{"compound": "SnPb4Se5", "space_group": "R-3m", "method": "r²SCAN", "lattice constant a [Å]": 4.347, "lattice constant c [Å]": 53.26, "density [g/cm³]": 7.674, "mean distance to the nearest neighbour [Å]": 3.067, "shortest distance from Sn to its first shell of neighbours [Å]": 3.027, "longest distance from Sn to its first shell of neighbours [Å]": 3.027}
{"compound": "ordered W0.5Mo0.5O3", "system": "free-standing 2D crystal", "method": "r²SCAN", "lattice constant a [Å]": 3.708, "lattice constant b [Å]": 3.821, "mean distance to the nearest neighbour [Å]": 1.776, "height between the outermost atoms [Å]": 6.347}
{"compound": "Cd4HgO5", "space_group": "C2/m", "system": "+1.2% biaxial strain in the (001) plane", "method": "r²SCAN", "lattice constant a [Å]": 11.30, "lattice constant b [Å]": 3.402, "lattice constant c [Å]": 8.202, "density [g/cm³]": 8.924, "mean distance to the nearest neighbour [Å]": 2.344, "shortest distance from Hg to its first shell of neighbours [Å]": 2.377}
{"compound": "NbV5", "space_group": "P-3m1", "system": "uniaxial strain ε = +1% along [0001]", "method": "r²SCAN", "lattice constant a [Å]": 4.290, "lattice constant c [Å]": 5.319, "density [g/cm³]": 6.810, "mean distance to the nearest neighbour [Å]": 2.575, "shortest distance from Nb to its first shell of neighbours [Å]": 2.646, "longest distance from Nb to its first shell of neighbours [Å]": 2.659}
{"compound": "ordered InP0.4As0.6", "space_group": "I-4m2", "system": "(110)-plane biaxial strain: +0.8%", "method": "HSE", "lattice constant a [Å]": 4.256, "lattice constant c [Å]": 30.32, "density [g/cm³]": 5.206, "mean distance to the nearest neighbour [Å]": 2.607, "shortest distance from P to its first shell of neighbours [Å]": 2.578, "longest distance from P to its first shell of neighbours [Å]": 2.579}
{"compound": "chromium gallium carbide MAX phase", "system": "(0001)-plane biaxial strain: -3%", "observed": "unstrained Cr2GaC (P63/mmc): a = 2.88, c = 12.61 Å, density 6.81 g/cm³ (theoretical density from lattice parameters)", "method": "r²SCAN", "lattice constant a [Å]": 2.769, "lattice constant c [Å]": 12.69, "density [g/cm³]": 7.321, "mean distance to the nearest neighbour [Å]": 2.110, "shortest distance from C to its first shell of neighbours [Å]": 1.942, "longest distance from C to its first shell of neighbours [Å]": 1.942}
{"compound": "Mo5Cu", "space_group": "C2/m", "method": "r²SCAN", "lattice constant a [Å]": 9.131, "lattice constant b [Å]": 2.592, "lattice constant c [Å]": 8.807, "density [g/cm³]": 9.871, "mean distance to the nearest neighbour [Å]": 2.592, "β of the conventional cell [°]": 118.7}
{"compound": "SrTe3", "space_group": "P-421m", "system": "at 2 GPa", "method": "HSE", "lattice constant a [Å]": 7.729, "lattice constant c [Å]": 4.192, "density [g/cm³]": 6.238, "mean distance to the nearest neighbour [Å]": 2.954, "shortest distance from Sr to its first shell of neighbours [Å]": 3.467, "longest distance from Sr to its first shell of neighbours [Å]": 4.192}
{"compound": "SrPtH4", "space_group": "Immm", "method": "HSE", "lattice constant a [Å]": 4.240, "lattice constant b [Å]": 4.961, "lattice constant c [Å]": 7.090, "density [g/cm³]": 6.385, "mean distance to the nearest neighbour [Å]": 1.812, "shortest distance from Sr to its first shell of neighbours [Å]": 2.683}
{"compound": "Sc4Bi3Se", "space_group": "Cmmm", "system": "ordered P2/m structure", "method": "r²SCAN", "lattice constant a [Å]": 8.343, "lattice constant b [Å]": 11.77, "lattice constant c [Å]": 4.158, "density [g/cm³]": 7.203, "mean distance to the nearest neighbour [Å]": 2.909}
{"compound": "Fe3CoPd2Ni6", "space_group": "P4mm", "system": "+1.5% biaxial strain in the (110) plane", "method": "r²SCAN", "lattice constant a [Å]": 3.639, "lattice constant c [Å]": 10.83, "density [g/cm³]": 9.170, "mean distance to the nearest neighbour [Å]": 2.507, "shortest distance from Pd to its first shell of neighbours [Å]": 2.542, "longest distance from Pd to its first shell of neighbours [Å]": 2.699}
{"compound": "Hf3Ti3CoSeS", "space_group": "P-6", "system": "(0001)-plane biaxial strain: +0.8%", "method": "r²SCAN", "lattice constant a [Å]": 7.089, "lattice constant c [Å]": 3.407, "density [g/cm³]": 9.510, "mean distance to the nearest neighbour [Å]": 2.574, "shortest distance from Se to its first shell of neighbours [Å]": 2.754, "longest distance from Se to its first shell of neighbours [Å]": 2.790}
{"compound": "BaCu2Se2", "space_group": "Pnma", "system": "+1.5% biaxial strain in the (001) plane", "observed": "BaCu2Se2 (Pnma): a = 9.594, b = 4.214, c = 10.775 Å (diffraction, on the paper's own axes)", "method": "r²SCAN", "lattice constant a [Å]": 9.733, "lattice constant b [Å]": 4.261, "lattice constant c [Å]": 10.67, "density [g/cm³]": 6.340, "mean distance to the nearest neighbour [Å]": 2.617, "shortest distance from Ba to its first shell of neighbours [Å]": 3.188}
{"compound": "Fe4MnCoPt4Ni2", "space_group": "P4mm", "method": "GGA-PBEsol", "lattice constant a [Å]": 2.657, "lattice constant c [Å]": 21.52, "density [g/cm³]": 13.49, "mean distance to the nearest neighbour [Å]": 2.564}
{"compound": "AgCu3Au3In", "space_group": "P-6m2", "method": "r²SCAN", "lattice constant a [Å]": 5.737, "lattice constant c [Å]": 4.473, "density [g/cm³]": 13.08, "mean distance to the nearest neighbour [Å]": 2.774, "shortest distance from Au to its first shell of neighbours [Å]": 2.764, "longest distance from Au to its first shell of neighbours [Å]": 2.951}
{"compound": "NiCo2CuAl4", "space_group": "R-3m", "method": "r²SCAN", "lattice constant a [Å]": 4.048, "lattice constant c [Å]": 19.89, "density [g/cm³]": 6.141, "mean distance to the nearest neighbour [Å]": 2.456}
{"compound": "ZrSn2S4Se2", "space_group": "Cm", "system": "+1.6% uniaxial strain along [010]", "method": "HSE06+D3", "lattice constant a [Å]": 13.80, "lattice constant b [Å]": 3.762, "lattice constant c [Å]": 9.034, "density [g/cm³]": 4.551, "mean distance to the nearest neighbour [Å]": 2.567, "shortest distance from Se to its first shell of neighbours [Å]": 2.653}
{"compound": "Pb3Ge2Sn", "space_group": "I-4m2", "system": "(001)-plane biaxial strain: -1.5%", "method": "r²SCAN", "lattice constant a [Å]": 4.457, "lattice constant c [Å]": 20.30, "density [g/cm³]": 7.293, "mean distance to the nearest neighbour [Å]": 2.757, "shortest distance from Ge to its first shell of neighbours [Å]": 2.693, "longest distance from Ge to its first shell of neighbours [Å]": 2.748}
{"compound": "Y2Zr2Rh3", "space_group": "R-3m", "system": "(0001)-plane biaxial strain: +0.5%", "method": "r²SCAN", "lattice constant a [Å]": 4.619, "lattice constant c [Å]": 24.30, "density [g/cm³]": 7.421, "mean distance to the nearest neighbour [Å]": 2.829, "shortest distance from Rh to its first shell of neighbours [Å]": 2.769, "longest distance from Rh to its first shell of neighbours [Å]": 3.326}
{"compound": "nitronium nitrate (nitrogen(V) oxide)", "observed": "a = 5.45, c = 6.66 Å (293 K), density 2 g/cm³ (hexagonal, 291 K)", "method": "HSE06+D3", "lattice constant a [Å]": 5.453, "lattice constant c [Å]": 6.525, "density [g/cm³]": 2.135, "mean distance to the nearest neighbour [Å]": 1.195, "shortest distance from N to its first shell of neighbours [Å]": 1.122, "longest distance from N to its first shell of neighbours [Å]": 1.250}
{"compound": "ordered KAuSe0.5S2.5", "space_group": "C2", "method": "HSE", "lattice constant a [Å]": 6.492, "lattice constant b [Å]": 12.39, "lattice constant c [Å]": 7.509, "density [g/cm³]": 3.963, "mean distance to the nearest neighbour [Å]": 2.390, "β of the conventional cell [°]": 99.23}
{"compound": "Cs4K2SbP", "space_group": "P-6m2", "system": "+2% uniaxial strain along [0001]", "method": "HSE", "lattice constant a [Å]": 6.050, "lattice constant c [Å]": 11.99, "density [g/cm³]": 3.331, "mean distance to the nearest neighbour [Å]": 3.678, "shortest distance from Cs to its first shell of neighbours [Å]": 3.786, "longest distance from Cs to its first shell of neighbours [Å]": 4.117}
{"compound": "SnGe5", "space_group": "P21/m", "system": "+0.5% biaxial strain in the (001) plane", "method": "r²SCAN", "lattice constant a [Å]": 7.189, "lattice constant b [Å]": 4.142, "lattice constant c [Å]": 10.06, "density [g/cm³]": 5.342, "mean distance to the nearest neighbour [Å]": 2.492, "shortest distance from Sn to its first shell of neighbours [Å]": 2.604}
{"compound": "C10H10Cl4N2Pt", "space_group": "C2/m", "observed": "b = 11.695 Å (single crystal, 173 K, single-crystal X-ray diffraction, on the paper's own axes)", "method": "r2SCAN+D3(BJ)", "lattice constant a [Å]": 10.18, "lattice constant b [Å]": 11.69, "lattice constant c [Å]": 6.706, "density [g/cm³]": 2.664, "mean distance to the nearest neighbour [Å]": 1.323, "β of the conventional cell [°]": 129.4}
{"compound": "SnPtSSe3", "space_group": "Pm", "method": "r2SCAN+rVV10", "lattice constant a [Å]": 5.723, "lattice constant b [Å]": 3.734, "lattice constant c [Å]": 6.439, "density [g/cm³]": 7.035, "mean distance to the nearest neighbour [Å]": 2.498, "β of the conventional cell [°]": 91.48}
{"compound": "Ta3W2Mo3", "space_group": "Imm2", "method": "r²SCAN", "lattice constant a [Å]": 3.202, "lattice constant b [Å]": 4.567, "lattice constant c [Å]": 18.09, "density [g/cm³]": 15.04, "mean distance to the nearest neighbour [Å]": 2.733}
{"compound": "MnPt7", "space_group": "I4/mmm", "system": "uniaxial strain ε = +1% along [110]", "method": "GGA-PBEsol", "lattice constant a [Å]": 3.906, "lattice constant c [Å]": 15.53, "density [g/cm³]": 19.92, "mean distance to the nearest neighbour [Å]": 2.722, "shortest distance from Mn to its first shell of neighbours [Å]": 2.714, "longest distance from Mn to its first shell of neighbours [Å]": 2.778}
{"compound": "ordered Sn1.25Si0.75Pb", "space_group": "P3m1", "method": "r²SCAN", "lattice constant a [Å]": 4.508, "lattice constant c [Å]": 22.54, "density [g/cm³]": 6.305, "mean distance to the nearest neighbour [Å]": 2.718, "shortest distance from Pb to its first shell of neighbours [Å]": 2.714, "longest distance from Pb to its first shell of neighbours [Å]": 3.005}
{"compound": "ordered Sc0.4In0.2Ga0.4N", "space_group": "R3m", "system": "3 GPa", "method": "r²SCAN", "lattice constant a [Å]": 3.129, "lattice constant c [Å]": 38.05, "density [g/cm³]": 6.395, "mean distance to the nearest neighbour [Å]": 2.190, "shortest distance from Sc to its first shell of neighbours [Å]": 2.209, "longest distance from Sc to its first shell of neighbours [Å]": 2.233}
{"compound": "Ti4SnC2Se", "space_group": "P-6m2", "system": "at 20 GPa", "method": "r²SCAN", "lattice constant a [Å]": 3.105, "lattice constant c [Å]": 12.29, "density [g/cm³]": 6.687, "mean distance to the nearest neighbour [Å]": 2.242, "shortest distance from Sn to its first shell of neighbours [Å]": 2.827, "longest distance from Sn to its first shell of neighbours [Å]": 3.105}
{"compound": "BaMnCO3F2", "space_group": "P63/m", "system": "ferromagnetic", "observed": "BaMnCO3F2 (P63/m): a = 4.912, c = 9.919 Å (diffraction)", "method": "r²SCAN", "lattice constant a [Å]": 4.915, "lattice constant c [Å]": 9.832, "density [g/cm³]": 4.687, "mean distance to the nearest neighbour [Å]": 1.766}
{"compound": "C28H30O2S2", "space_group": "P-1", "observed": "a = 5.118, b = 7.873, c = 15.815 Å (single crystal, 293 K, single-crystal X-ray diffraction, on the paper's own axes)", "method": "r2SCAN+D3(BJ)", "lattice constant a [Å]": 4.980, "lattice constant b [Å]": 7.759, "lattice constant c [Å]": 15.22, "density [g/cm³]": 1.340, "mean distance to the nearest neighbour [Å]": 1.167, "shortest distance from S to its first shell of neighbours [Å]": 1.699}